Simulation summary

[DFT (r2SCAN)] CaAuGa in Imm2, #44: lattice parameter a = 4.520 angstrom, cell parameter along the b axis = 7.379 angstrom, c-axis length = 7.696 angstrom, calculated density = 7.937 g/cm3, mean nearest-neighbour distance = 2.782 angstrom, smallest interatomic separation = 2.625 angstrom
[DFT (r2SCAN)] Hf6SnC in R-3, (11-20) surface, 4.2 Å film: surface energy σ = 2.03 J/m^2
[DFT (r2SCAN)] BaIn4Sb2 in C2/m, #12, (010) surface plane, 10.2 Å thick: density of states within about 0.2 eV of the Fermi energy = 0.334 states/eV per atom
[vdW-DF-cx] YScAl2 in P4/mmm, #123: density of states within about 0.4 eV of the Fermi energy = 0.486 states/eV per atom, polycrystalline shear modulus in the Voigt-Reuss-Hill approximation = 37.13 GPa, Young's modulus (Voigt–Reuss–Hill average) = 94.89 GPa, Poisson's ratio (Voigt–Reuss–Hill average) = 0.278, polycrystalline longitudinal sound velocity = 5.706 km s⁻¹, polycrystalline shear wave velocity = 3.165 km s⁻¹
[GAM] Ba5Sn2Bi in Fmmm, #69, point defect Pb_Bi, substituted fraction x = 1/4: density of states within about 0.4 eV of the Fermi energy = 0.806 states/eV per atom
[DFT (r2SCAN)] CaTi2In3Ga in Fmm2, #42: E_f = -0.36 eV per atom
[MS-B86bl] CdHg2Zn5S8 in P3m1, #156, point defect Cl_S (site 5 of 8), substituted fraction x = 1/24 (remark: doubtful: it includes the strain energy of another functional's geometry): energy of substitution = 0.97 eV
[DFT (r2SCAN)] CuCoS2, (11-20) film, about 12 Å thick (on the ordered crystal's own axes), with Zn for the outermost Co: density of states within about 0.2 eV of the Fermi energy = 0.449 states/eV per atom
[SOGGA] La6ZnIn in I4/mmm: density of states within about 0.2 eV of the Fermi energy = 1.292 states/eV per atom
[PET-OMAD-S (machine-learned potential)] Ti2W4CN5 in P3m1, neutral N vacancy (site 1 of 5), 48-atom cell, from the pure elements: formation energy E_f = 0.81 eV
[MGGAC] Ti10ZnSb5 in C2, #5, neutral point defect Ti_Sb (next to 10 Ti), 32 atoms per supercell (remark: doubtful: the average over energy may be far from the value at the Fermi level itself, and can even change the other way): density of states within about 0.4 eV of the Fermi energy = 0.835 states/eV per atom
[DFT-PBEsol] SrMg5In2 in Immm, Ge substituting for In, 1 in 6: energy of substitution = -0.43 eV
[DFT (r2SCAN)] CaNi4Sb2 in P4_2/mnm, #136, neutral point defect v_Ca, 28-atom supercell, referenced to the pure elements: formation energy E_f = 2.16 eV
[TASK] CoNi2Al2, (001)-oriented film, ca. 7 Å thick, in the ordered crystal's own setting, outermost Ni sites occupied by Cu: theoretical bandgap energy = 0.00 eV
[hybrid DFT (HSE06)] Ti3V2CN4 in I4mm, #107, neutral point defect Va_N (site 2 of 4), 50-atom supercell, referenced to the pure elements (remark: doubtful: it includes the strain energy of another functional's geometry): formation energy E_f = 1.84 eV
[HSE12] CsCaMnCl6 in C2, #5, (100) surface plane, 6.9 Å thick: theoretical bandgap energy = 2.65 eV
[HSE06+D3] HfSeH2 in R-3m, #166: effective mass of electrons = 0.46 m₀
[DFT (r2SCAN)] Ba4Ga3Ge in Pmm2, neutral Ga vacancy (site 2 of 3), 32-atom cell, from the pure elements: formation energy E_f = 1.21 eV
[hybrid DFT (HSE06)] paramontroseite VO2 in Pnma, Nb substituting for V, 1 in 8: density of states within about 0.4 eV of the Fermi energy = 0.002 states/eV per atom, net μ_spin per cell = 8 μB, highest spin magnetic moment among all atomic sites = 1.591 μB
[hybrid DFT (HSE06)] chalcopyrite CdSnP2 in I-42d, Rh substituting for Cd, 1 in 8 (remark: doubtful: it includes the strain energy of another functional's geometry): energy of substitution = 0.70 eV
[DFT (r2SCAN)] niobium diphosphide in C2/m, #12, (110) surface plane, 6.0 Å thick: surface energy σ = 1.56 J/m^2
[HISS] SrMg2Bi2 in C2/m, #12, (100) surface plane, 9.8 Å thick (remark: doubtful): electron work function = 4.19 eV
[BEEF-vdW] W2MoN3 in C2, #5, neutral point defect v_N, 36-atom supercell, referenced to the pure elements (remark: doubtful: it includes the strain energy of another functional's geometry): formation energy E_f = -0.28 eV
[HSE03] Ba2IrO4 in I4/mmm, #139, (100) surface plane, 8.0 Å thick: theoretical bandgap energy = 0.00 eV; vs measured: Ba2IrO4 (I4/mmm): band gap = 0.11 eV (film, 295 K, optical absorption edge)
[PBEsol+D3] Ga2SnBi2 in I4/mmm, #139, (101) surface plane, 11.2 Å thick: theoretical bandgap energy = 0.00 eV
[r2SCAN+SOC] Nb2MoZn in P4/mmm, #123, point defect Hf_Nb, substituted fraction x = 1/16: density of states within about 0.4 eV of the Fermi energy = 0.530 states/eV per atom
[rev-vdW-DF2] Ba2CuGe3 in Fmmm, #69, neutral point defect v_Ge (site 1 of 2), 24-atom supercell, referenced to the pure elements: formation energy E_f = 1.75 eV
[r2SCAN+SOC] Ti6PtTe2 in P-62m: density of states within about 0.4 eV of the Fermi energy = 0.750 states/eV per atom
[DFT-PBEsol] mitrofanovite Pt3Te4, point defect S_Te (site 1 of 2), substituted fraction x = 1/16: density of states within about 0.4 eV of the Fermi energy = 0.334 states/eV per atom
[hybrid DFT (HSE06)] BNbO4 in F-43m, #216, (110) surface plane, 8.1 Å thick: theoretical bandgap energy = 1.76 eV
[SCAN+rVV10] Ba2SeH2 in P-3m1, #164, (10-11) surface plane, 10.4 Å thick (remark: doubtful: it includes the strain energy of another functional's geometry): surface energy σ = 0.78 J/m^2
[hybrid DFT (HSE06)] TlGaO2 in Ima2, #46, (010) surface plane, 12.0 Å thick: mean nearest-neighbour distance = 2.013 angstrom, height difference between the highest and lowest nuclei in the film = 10.67 angstrom, smallest interatomic separation = 1.738 angstrom